* Al (aluminum) in Fm3̄m, (110) facet, film thickness 11.4 Å: WC WF 4.2 eV; vs expt.: work function = 4.3 eV (fcc, (110) face, ultraviolet photoemission)
* IrNiSi2, (010) film, about 12 Å thick (on the ordered crystal's own axes), with Co for the outermost Ir: DFT-PBE WF 4.4 eV
* rock-salt lead telluride, Br atom occupying a Te lattice site, 1-in-16 replacement: WC (remark: doubtful: it includes the strain energy of another functional's geometry) substitutional energy -0.5 eV
* W₃Re in Pm3̄n: DFT-PBEsol (remark: doubtful) density of states N(E) averaged over approximately EF ± 0.4 eV 0.701 states/eV per atom
* ZrSnS₄ in P2/m, nanosheet, 2-layer: rev-vdW-DF2 energy of cleavage 0.3 J m⁻²
* TaNb2Al9 in Immm, neutral Nb vacancy, 36-atom cell, from the pure elements: DFT-PBEsol formation energy E_f 2.5 eV
* tetragonal silicon disulfide in I4̄2d: HSEsol computed energy gap 3.9 eV
* TiNbAlC in P-3m1, neutral Al vacancy, 32-atom cell: DFT-r2SCAN mean radial shift ⟨Δr⟩ of the defect's first neighbours (negative if inward) -0.003 Å, largest displacement magnitude among host-lattice atoms 0.086 Å
* PdNiGeSi in P2₁/m, neutral Ge antisite on the Pd site, calculated in a cell of 32 atoms: DFT-PBEsol mean radial shift ⟨Δr⟩ of the defect's first neighbours (negative if inward) 0.039 Å, largest displacement magnitude among host-lattice atoms 0.317 Å
* CdHgTe₂ in R3m, Ga atom occupying a Hg lattice site, 1-in-7 replacement: DFT-r2SCAN lattice parameter along the a axis 4.647 Å, c-axis lattice parameter 22.66 Å, mean dopant–neighbour distance over the 4 closest atoms 2.694 Å, ΔV/V (per-atom volumes) -0.296 %
* GaAl₅Sb₄As₂ in Pm: LAK (remark: doubtful: it includes the strain energy of another functional's geometry) energy relative to the composition-weighted average of GaAl₅As₆ and GaAl₅Sb₆ in their Pmm2 forms 23.88 meV atom⁻¹
* CsCl-type ScRh, neutral Rh monovacancy, calculated in a cell of 32 atoms: LDA (VWN) (remark: doubtful) total magnetization of the cell 0.000 μ_B, largest single-site spin moment (m_max) 0.000 μ_B
* Cs2PdCl4 in P4/mmm, neutral Cl vacancy, 28-atom cell, from the pure elements: DFT-PBE formation energy E_f 2.3 eV
* HfCr₂ in P6₃/mmc, neutral Cr monovacancy (site 1 of 2), calculated in a cell of 36 atoms: DFT-PBEsol density of states N(E) averaged over approximately EF ± 0.4 eV 0.988 states/eV per atom
* zinc-blende gallium bismuthide, (110) facet, film thickness 11.2 Å: r2SCAN+rVV10 (remark: doubtful: it includes the strain energy of another functional's geometry) surface energy 0.5 J m⁻²
* Au₂AgSn in P6̄m2, (112̄0) facet, film thickness 4.2 Å: DFT (LDA) WF 4.6 eV
* SnGe2 in P-3m1: DFT-PBE lattice parameter along the a axis 4.289 Å, c-axis lattice parameter 10.52 Å, mass per unit volume 5.232 g/cm³, mean nearest-neighbour (NN) spacing 2.550 Å, closest contact distance among atoms other than hydrogen 2.499 Å
* GeSi₂O₆ in C2: HSE06@PBE computed largest energy gap near the Fermi level 6.493 eV, computed HOMO-LUMO gap 6.493 eV
* W2MoSi6 in Fmmm: DFT-PBEsol ΔEf -0.5 eV/atom
* HfAl in P4/mmm, Nb atom occupying a Hf lattice site, with 12.5% niobium: DFT-PBE density of states N(E) averaged over approximately EF ± 0.4 eV 0.673 states/eV per atom
* In2GaAlN4 in P3m1, neutral Ga vacancy, 32-atom cell, from the pure elements: DFT-PBE formation energy E_f 6.6 eV
* FeNiSi₄ in R3̄m, (112̄0) facet, film thickness 7.6 Å: WC (remark: doubtful) computed energy gap 0.0 eV
* HfNbS₄ in P2/m, nanosheet, thickness 1 layer: DFT-PBEsol (remark: doubtful: it includes the strain energy of another functional's geometry) ΔEf -1.3 eV/atom
* MgZnF4 in P-421m, (100) surface, 9.5 Å film: PBEsol+D3(BJ) (remark: doubtful: it includes the strain energy of another functional's geometry) surface energy 0.8 J m⁻²
* InGaSSe in R3m, nanosheet, thickness 1 layer: r2SCAN+D3(BJ) (remark: doubtful) CBM depth below vacuum 4.3 eV
* Hf₂Si (dihafnium silicide) in I4/mcm, (101) facet, film thickness 14.0 Å: DFT (LDA) density of states N(E) averaged over approximately EF ± 0.2 eV 0.587 states/eV per atom
* NaAgGa₂Br₈ in Amm2: DFT (LDA) (remark: doubtful: the cell isn't fully relaxed) energy relative to the composition-weighted average of NaGaBr₄ and AgGaBr₄ in their Cmcm forms 4.973 meV atom⁻¹
* ZrO₂ (zirconia) in P4₂/nmc, (100) facet, film thickness 3.6 Å: DFT-PBE CBM depth below vacuum 2.5 eV; vs expt.: ZrO2 (phase not stated): electron affinity = 2.07 eV
* YAuSn in P6₃mc, Cd atom occupying an Au lattice site, with 16.7% cadmium: DFT (LDA) density of states N(E) averaged over approximately EF ± 0.4 eV 0.324 states/eV per atom
* Cd2SSe in P-4m2, Cl substituting for S, under +3% of biaxial strain in the (001) plane, 1 in 8: DFT-PBEsol (remark: doubtful) substitutional energy 0.2 eV
* HfCoGa in P6̄2m, (101̄0) facet, film thickness 11.9 Å: DFT-PBEsol density of states N(E) averaged over approximately EF ± 0.2 eV 0.737 states/eV per atom
* Cd₄Te₃Se in P4̄3m: PBE0 computed energy gap 1.9 eV